According to DFT-PBEsol, Y2AgAu [No. 225] has a volume of 23 Å³/atom. According to DFT (r2SCAN), Tb2O2S [No. 164] has a volume of 17 Å³/atom. According to DFT (r2SCAN), MgAgAl4 [C2/m] (+2.4% biaxial strain in the (001) plane) has a volume of 17 Å³/atom. At the r2SCAN+SOC level, CdCo2P2 [No. 139] shows a volume of 13 Å³/atom. At the r2SCAN+rVV10 level, CoSe [No. 194] shows a volume of 14 Å³/atom. Experimentally, CoSe (P63/mmc) has a volume of 15.12 Å³/atom (diffraction). At the r2SCAN+D3(BJ) level, gamma-InSe [No. 160] shows a volume of 30 Å³/atom. At the DFT (r2SCAN) level, RuCuGa2 [No. 123] shows a volume of 13 Å³/atom. According to DFT-PBEsol, W4Nb3Mo [No. 8] (under biaxial strain of -0.75% in the (001) plane) has a volume of 16 Å³/atom. At the hybrid DFT (HSE06) level, Sc2GaP [No. 166] shows a volume of 20 Å³/atom. At the SG4 level, YCo2Si2 [I4/mmm] shows a volume of 14 Å³/atom. According to DFT-PBEsol, Cu2O [No. 224] (under biaxial strain of +1.5% in the (111) plane) has a volume of 13 Å³/atom. In the lab, unstrained Cu2O (Pn-3m) shows a volume of 12.96 Å³/atom (diffraction). According to MACE-MPA-0 (machine-learned potential), Ti2PtPdSi2 [No. 31] has a volume of 15 Å³/atom. At the DFT (LDA) level, Hf2SnGeO8 [Cmmm] shows a volume of 11 Å³/atom. At the HSE12 level, Sc2SiSe [R-3m] shows a volume of 21 Å³/atom. At the DFT-PBEsol level, K2HgSnTe4 [No. 121] shows a volume of 33 Å³/atom. At the DFT (r2SCAN) level, AlB2-type ZrB2 shows a volume of 10 Å³/atom. In the lab, ZrB2 (P6/mmm) shows a volume of 10.18 Å³/atom (diffraction). At the hybrid DFT (HSE06) level, SrCa2LaNi [No. 123] shows a volume of 37 Å³/atom. According to DFT (LDA), NbCo2Cu [Fm-3m] (+0.75% biaxial strain in the (001) plane) has a volume of 12 Å³/atom. At the DFT-PBEsol level, Mg3Y6Cu2Ni [No. 65] (under biaxial strain of -1% in the (010) plane) shows a volume of 23 Å³/atom. At the DFT-PBEsol level, Mn5Fe [No. 189] shows a volume of 10 Å³/atom. At the DFT-PBEsol level, CdPtSn2O6 [No. 65] (-1.5% [001] uniaxial strain) shows a volume of 13 Å³/atom. According to HSEsol, CsHS [No. 11] has a volume of 30 Å³/atom. At the DFT-PBEsol level, NbMo3 [No. 225] shows a volume of 16 Å³/atom. According to DFT (r2SCAN), ordered SrSi1.5Ge0.5O5 [No. 2] has a volume of 11 Å³/atom.